| crystal | symmetry | system | theory | remark | result | measured |
|---|---|---|---|---|---|---|
| C40 CrSi2 | P6222 | +1% uniaxial strain along [0001] | PBEsol | without LO-TO splitting | highest zone-center phonon frequency 476 cm-1 | unstrained CrSi2 (P6422): highest zone-centre phonon 456 cm⁻¹ (single crystal, 295 K, circularly polarised Raman) |
| CsNaMgPb | Ama2 | +0.75% uniaxial strain along [001] | r2SCAN | - | longest distance from Pb to its first shell of neighbours 2.830 Å | - |
| Ba3SeO6 | R-3 | - | WC | - | mean electron effective mass 0.57 m_e | - |
| NiO | Fm-3m | +0.8% biaxial strain in the (001) plane | revTPSS | not the ground state | density of states within about 0.2 eV of the Fermi level 0.195 states/eV per atom; mean Fermi velocity 2.245 10⁵ m/s; spin polarisation near the Fermi level 36.01 %; largest spin moment on one atom 1.635 μB; energy relative to the unstrained cell 1.225 meV/atom; mean in-plane stress, positive in tension 3.058 GPa | unstrained NiO (Fm-3m): ordered moment 2.2 μB (for Ni, 300 K, magnetic X-ray scattering) |
| Ca2CuF8 | C2/m | +3% biaxial strain in the (010) plane | r2SCAN | - | largest spin moment on one atom 0.620 μB; energy relative to the unstrained cell 10.96 meV/atom; mean in-plane stress, positive in tension 4.756 GPa | - |
| Mg6S3Se2Te | R3m | - | MACE-MPA-0 (machine-learned potential) | without LO-TO splitting | highest zone-center phonon frequency 365 cm-1 | - |
| Mn2FeGa | P4/mmm | - | rMS-RPBEl | doubtful | formation energy -0.12 eV/atom | - |
| ordered Hf0.25Zr0.75S0.75Se1.25 | Cm | +4.5% shear strain between [010] and [100] | rev-vdW-DF2 | - | energy relative to the unstrained cell 1.847 meV/atom; shear stress 0.543 GPa | - |